First-principles data

| Crystal | Space group | Theory | Result | measured |
|---|---|---|---|---|
| rhombohedral Sc$_{4}$Rh$_{2}$AuCu | R$\bar{3}$m, No. 166 | DFT-PBEsol | elastic stiffness c33 196.5 GPa; elastic stiffness c44 40.27 GPa; Poisson's ratio (Voigt–Reuss–Hill average) 0.349; longitudinal sound speed in the polycrystalline material 4.858 km s⁻¹; isotropic aggregate V$_{S}$ 2.340 km s⁻¹; elastic Debye temperature θ$_{D}$ 304.8 K | - |
| TiMo2Ga2 | P4/mbm | DFT-PBEsol | elastic stiffness c33 320.9 GPa; elastic stiffness c44 138.0 GPa; Poisson's ratio (Voigt–Reuss–Hill average) 0.259; longitudinal sound speed in the polycrystalline material 6.364 km s⁻¹; isotropic aggregate V$_{S}$ 3.628 km s⁻¹; elastic Debye temperature θ$_{D}$ 486.1 K | - |
| rhombohedral NiB$_{4}$ | R$\bar{3}$m, No. 166 | DFT-PBEsol | elastic stiffness c33 587.0 GPa; elastic stiffness c44 214.6 GPa; Poisson's ratio (Voigt–Reuss–Hill average) 0.239; longitudinal sound speed in the polycrystalline material 10.14 km s⁻¹; isotropic aggregate V$_{S}$ 5.936 km s⁻¹; elastic Debye temperature θ$_{D}$ 1015 K | - |
| Ta3Mo2 | I4/mmm | DFT-PBEsol | elastic stiffness c33 369.8 GPa; elastic stiffness c44 57.02 GPa; Poisson's ratio (Voigt–Reuss–Hill average) 0.358; longitudinal sound speed in the polycrystalline material 4.773 km s⁻¹; isotropic aggregate V$_{S}$ 2.244 km s⁻¹; elastic Debye temperature θ$_{D}$ 295.0 K | - |
| C40 TaSi$_{2}$ | P6$_{4}$22, No. 181 | DFT-HSE06 | elastic stiffness c33 511.3 GPa; elastic stiffness c44 153.4 GPa; Poisson's ratio (Voigt–Reuss–Hill average) 0.187; longitudinal sound speed in the polycrystalline material 6.736 km s⁻¹; isotropic aggregate V$_{S}$ 4.180 km s⁻¹; elastic Debye temperature θ$_{D}$ 564.1 K | C33 = 476.7 GPa (at room temperature, by resonant ultrasound spectroscopy), C44 = 143.7 GPa (295 K, resonant ultrasound spectroscopy), Poisson's ratio = 0.19 (295 K, resonant ultrasound spectroscopy), Debye temperature = 465 K (calorimetric, low-temperature specific heat) |
| TaS2 | R-3m | r²SCAN+D3(BJ) | elastic stiffness c33 49.89 GPa; elastic stiffness c44 7.58 GPa; Poisson's ratio (Voigt–Reuss–Hill average) 0.268 | - |
| Rh5InAl4 | P4/mmm | DFT-PBEsol | elastic stiffness c33 295.1 GPa; elastic stiffness c44 103.2 GPa; Poisson's ratio (Voigt–Reuss–Hill average) 0.287; longitudinal sound speed in the polycrystalline material 6.122 km s⁻¹; isotropic aggregate V$_{S}$ 3.346 km s⁻¹; elastic Debye temperature θ$_{D}$ 463.6 K | - |
| tetragonal Co$_{2}$ZrSi$_{2}$ | I4/mmm, No. 139 | DFT-PBEsol | elastic stiffness c33 350.7 GPa; elastic stiffness c44 125.2 GPa; Poisson's ratio (Voigt–Reuss–Hill average) 0.251; longitudinal sound speed in the polycrystalline material 7.330 km s⁻¹; isotropic aggregate V$_{S}$ 4.227 km s⁻¹; elastic Debye temperature θ$_{D}$ 592.0 K | - |